Calculated properties

crystal & space group & case & functional & result & measured \\
\hline
strontium zinc germanide SrZn$_{2}$Ge$_{2}$ & I4/mmm & -1% [100] uniaxial strain & DFT (r2SCAN) & lattice constant c 10.57 angstrom; density ρ 5.990 g/cm³; nearest-neighbor distance averaged over all atoms 2.712 angstrom; shortest Zn–neighbor distance in the first coordination shell 2.569 angstrom; longest center-to-vertex distance in the Zn coordination polyhedron 2.588 angstrom; mean strain normal to the load axis 0.246 % & unstrained SrZn2Ge2 (I4/mmm): a = 4.37, c = 10.61 Å \\
alpha-cesium chloride & Pm$\bar{3}$m & (001) plane strained biaxially by +1.5% & DFT (PBE) & static k value 11.6 & unstrained CsCl (Pm-3m): static permittivity 7.2 \\
wolframite-type nickel tungstate & - & ferromagnetic order & DFT (r2SCAN) & volume 10.6 Å^3/atom & NiWO4 (P2/c): volume 10.65 Å³/atom (diffraction) \\
WC & Fm-3m & - & DFT-LDA & density of states N(E) averaged over approximately E$_{F}$ ± 0.2 eV 0.524 states/eV per atom & - \\
gold copper iodide AuCu$_{2}$I$_{3}$ & P3m1 & +1.2% [11$\bar{2}$0] uniaxial strain & DFT (PBEsol) & mean strain normal to the load axis -0.421 % & - \\
cesium potassium manganese oxide Cs$_{2}$KMn$_{2}$O$_{4}$ & Cmcm & - & PBE+U & highest spin moment of any atom 3.690 μ_B & - \\
boron phosphate & I222 & - & PBE+D3(BJ) & unit-cell edge length a 4.227 angstrom; unit-cell parameter b 4.537 angstrom; lattice constant c 7.316 angstrom; density ρ 2.504 g/cm³; nearest-neighbor distance averaged over all atoms 1.518 angstrom; shortest B–neighbor distance in the first coordination shell 1.508 angstrom & BPO4 (I-4): density 2.81 g/cm³ \\
ordered W$_{0.5}$Mo$_{0.5}$Te$_{2}$ & P$\bar{3}$m1 & (0001) plane strained biaxially by +1.5% & rev-vdW-DF2 & average in-plane stress (tensile positive) 2.165 GPa & - \\